Calculated properties

[DFT (r2SCAN)] Cr2Ir2CoNi (space group Pm): volume = 11.9 Å³ per atom
[DFT (LDA)] RbSnBi (space group No. 186): volume = 37.9 Å³ per atom
[SevenNet-0+D3(BJ) (machine-learned potential)] LuScCu₂O₂Se₂ (space group No. 99), -3% uniaxial strain parallel to [110]: volume = 14.6 Å³ per atom
[DFT (PBEsol)] Cu3Au-type Ni₃Sn, +2.4% uniaxial strain parallel to [001]: volume = 12.5 Å³ per atom [measured: unstrained Ni3Sn (Pm-3m): volume = 13.03 Å³/atom (diffraction)]
[DFT (PBEsol)] BaCr₄InO₇ (space group No. 216): volume = 13.0 Å³ per atom
[rSCAN] SrPdP₂O₆ (space group No. 146): volume = 15.8 Å³ per atom
[DFT (PBEsol)] URe₂ (space group No. 63): volume = 17.5 Å³ per atom [measured: volume = 18.12 Å³/atom (diffraction)]
[DFT (r2SCAN)] double perovskite Ba₂FeMoO₆ (space group No. 225): volume = 13.1 Å³ per atom [measured: volume = 13.13 Å³/atom (diffraction)]
[DFT (PBEsol)] Ca₂BiInS₅ (space group No. 36): volume = 22.7 Å³ per atom
[SevenNet-0 (machine-learned potential)] Fe₇Cr₆ (space group No. 166), (0001) in-plane biaxial strain of +1%: volume = 11.5 Å³ per atom
[DFT (r2SCAN)] YPd₅Se (space group No. 123), +1.5% uniaxial strain parallel to [001]: volume = 17.4 Å³ per atom
[DFT (PBEsol)] Fe₂Ni (space group No. 164), (112̄0) in-plane biaxial strain of -3%: volume = 10.5 Å³ per atom
[PET-OMAD-S (machine-learned potential)] SnHgSe₂ (space group No. 123): volume = 24.2 Å³ per atom
[DFT (r2SCAN)] PdGe (space group No. 194): volume = 16.8 Å³ per atom [measured: PdGe (Pnma): volume = 15.75 Å³/atom (diffraction)]
[r²SCAN+rVV10] IrPt4Ni3 (space group I4/mmm): volume = 13.4 Å³ per atom
[DFT (PBEsol)] Hg₆Cu (space group No. 166): volume = 21.5 Å³ per atom